Computed values

BaGa$_{4}$Se$_{7}$ (Pc, No. 7) by BEEF-vdW => unit cell dimension a 7.822 Å, b 6.714 Å, cell parameter along the c axis 15.126 Å, β angle 120.98 °; vs measured: a = 7.625, b = 6.511, c = 14.702 Å (X-ray diffraction, on the paper's own axes)
cubic AlP by r2SCAN0 => highest phonon frequency as q → 0 including the nonanalytic term 515 cm⁻¹, ω$_{LO}$(Γ) 515 cm⁻¹; vs measured: zone-centre LO phonon 62.1 meV, or 501 cm⁻¹ (zincblende)
α-Ta by PET-OMAD, Reuss's bound at 300 K, on a structure that the potential relaxed and DFT didn't => bulk elastic modulus 174 GPa; vs measured: bulk modulus 196.3 GPa
Bi$_{2}$Rb (Fd$\bar{3}$m, No. 227) by DFT (PBEsol) => atomic volume 35.9 A^3/atom
hexagonal Mn3Ge (P63/mmc) by B3LYP => magnetic moment 1.03 Bohr magnetons per atom; vs measured: Mn3Ge (D0_22, I4/mmm): saturation moment per atom 0.23 μB (298 K, composition Mn3.4Ge)
FeSi-type AlPt by r2SCAN-L => atomic volume 14.7 A^3/atom
CsCl-type CsI by DFT (r2SCAN) => atomic volume 49.2 A^3/atom; vs measured: volume 47.62 Å³/atom (diffraction)
KO$_{8}$W$_{2}$Yb (C2/c, No. 15) by optB86b-vdW => atomic volume 13.0 A^3/atom